Formula, Symmetry, Case, Method, Remark, net magnetic moment μ [μ_B/atom], expt.
Mn2LaGeSi, #107, (001) plane strained biaxially by +0.5%, MS-PBEl, -, 0.86, -
SnVTiTaS8, #10, -, rev-vdW-DF2, -, 0.13, -
Cu2Ag2Ni3, #12, -, PBEsol, -, 0.02, -
VPd7, Fm-3m, -, HISS, -, 0.17, -
FeNi2Ga, I4/mmm, on the lattice of FePt2Ga, r²SCAN, -, 1.14, unstrained FeNi2Ga (orthorhombic martensite): saturation moment per atom 0.792 μB (5 K)
GaFeU, #189, -, PBEsol+SOC, -, 0.12, -
NiCo5Ir, #65, (100) plane strained biaxially by +3%, PBEsol, -, 1.22, -
TiMn2Ga5, I4/mmm, -, PBEsol, -, 0.59, -
Heusler GaMnCo2, #225, uniaxially strained by -2.4% along [110], WC, -, 1.02, "unstrained GaMnCo2 (L21 full Heusler (Cu2MnAl type), Fm-3m): saturation moment per atom 1.012 μB (magnetometry)"
neodymium cuprate, #139, -, r²SCAN, -, 0.82, -
Ni5Co4Cu3, #25, at 5 gigapascals, r²SCAN, -, 0.89, -
Mn3LaO4, #223, -, TM, -, 1.37, -
InV2FeN, #123, cell parameters taken from FeCo2InN, PBEsol, -, 0.32, -
CoPb2, C2/m, -, optB86b-vdW, -, 0.31, -
UNi2Ge2, I4/mmm, -, PBEsol, not the ground state; doubtful, 0.35, -
TlNiF3, Pm-3m, on the lattice of TlPdF3, PBEsol, -, 0.40, "unstrained TlNiF3 (6H, P63/mmc): saturation moment per atom 0.084 μB (77 K)"
Rh2Y5O12, #12, at 8 gigapascals, HSE06, -, 0.16, -
PdCo6Rh, #187, -, PBEsol, -, 1.41, -
BiZrEr, #129, -, HSE06, -, 0.76, -
MnMoGe, #189, -, PBEsol, -, 0.50, -
GaNi2BiO6, #146, (11-20) plane strained biaxially by -3.6%, r2SCAN+rVV10, -, 0.20, -
MnCoNiAu6, Cm, -, HSE06, "doubtful: the cells may be in different spin or electronic states, so their differences needn't come from the stated change", 0.89, -
Fe2Ir, C2/m, -, optB88-vdW, -, 1.54, -
hexagonal triuranium octoxide, -, starting from the Amm2 structure, HSE06, -, 0.18, -